{"compound": "Ra2AuInO4", "space_group": "P4/mmm, #123", "system": "+1.5% biaxial strain in the (110) plane, other dimensions held", "method": "HSE", "calculated smallest valence-to-conduction band gap at the same k-point [eV]": 2.655, "ΔE vs. the undeformed cell [meV per atom]": 5.467, "average in-plane normal stress (+ tensile, − compressive) [GPa]": 2.971}
{"compound": "W2RuPt", "space_group": "Cmmm, #65", "method": "PET-OMAD-S (machine-learned potential)", "min. optical phonon freq. at Γ (imag. as negative) [cm-1]": 69.91}
{"compound": "zinc metavanadate (ZnV2O6)", "space_group": "Amm2, #38", "system": "+2% biaxial strain in the (001) plane, other dimensions held", "method": "r²SCAN", "average distance from each atom to its closest neighbor [Å]": 1.753, "longest V–X distance (X = first-shell neighbor) [Å]": 1.851}
{"compound": "Ba3MoO6", "space_group": "C2/m, #12", "method": "GGA-PBEsol", "E_form [eV atom⁻¹]": -2.64}
{"compound": "NiAs-type chromium(II) selenide", "space_group": "P63/mmc, #194", "observed": "volume = 17.97 Å³/atom (diffraction)", "method": "BEEF-vdW", "remark": "not the ground state", "volume per atom [A^3/atom]": 19.9}
{"compound": "Ca4SeS2Te", "space_group": "Pmmm, #47", "method": "PET-MAD-S 1.6 (machine-learned potential)", "min. optical phonon freq. at Γ (imag. as negative) [cm-1]": 77.85}
{"compound": "MgHgSn2As3P", "space_group": "P1, #1", "system": "+1.5% biaxial strain in the (001) plane", "method": "r²SCAN", "min. optical phonon freq. at Γ (imag. as negative) [cm-1]": 40.73}
{"compound": "Al3NbO7", "space_group": "Cmcm", "method": "r²SCAN", "min. optical phonon freq. at Γ (imag. as negative) [cm-1]": -163.2, "mean high-frequency relative permittivity": 3.751, "direction-averaged n(0)": 1.937}
{"compound": "CoCuPd8", "space_group": "Cmmm, #65", "method": "HSEsol", "calculated E_gap [eV]": 0.00}
{"compound": "HfThF8", "space_group": "I-4m2, #119", "method": "GGA-PBEsol", "E_form [eV atom⁻¹]": -3.89}
{"compound": "CsZnSb", "space_group": "R3m, #160", "method": "GGA-PBEsol", "E_form [eV atom⁻¹]": -0.31}
{"compound": "La2VAsO8", "space_group": "I-4m2, #119", "method": "HSE03", "remark": "doubtful: it includes the strain energy of another functional's geometry", "ΔH_mix relative to LaVO4 (I41/amd) and LaAsO4 (I41/amd) [meV per atom]": -0.343}
{"compound": "Mn2CoAl", "space_group": "F-43m, #216", "observed": "saturation moment per atom = 0.4825 μB (polycrystal, spontaneous magnetisation from isotherms at 2 K up to 10 T)", "method": "PBEsol+SOC", "remark": "doubtful: the result may owe much to the strain of another method's geometry", "net magnetization [μB per atom]": 1.77}
{"compound": "Sc2Ni2GeSi", "space_group": "P-6m2, #187", "method": "PET-OMat-S (machine-learned potential)", "C44 [GPa]": 64.85, "isotropic Poisson ratio (VRH)": 0.268, "longitudinal acoustic velocity (polycrystalline average) [km/s]": 6.079, "vt (polycrystal) [km/s]": 3.423, "Debye temperature from elastic constants [K]": 456.1}
{"compound": "Tl2HgSiSe4", "space_group": "I-42m, #121", "system": "+1.5% biaxial strain in the (100) plane", "method": "HSE", "remark": "without LO-TO splitting", "highest Γ-point phonon frequency [cm-1]": 408}
{"compound": "Zr4CuGa", "space_group": "I422, #97", "method": "WC", "near-Fermi-level density of states (DOS, window half-width ≈ 0.4 eV) [states/eV per atom]": 1.092}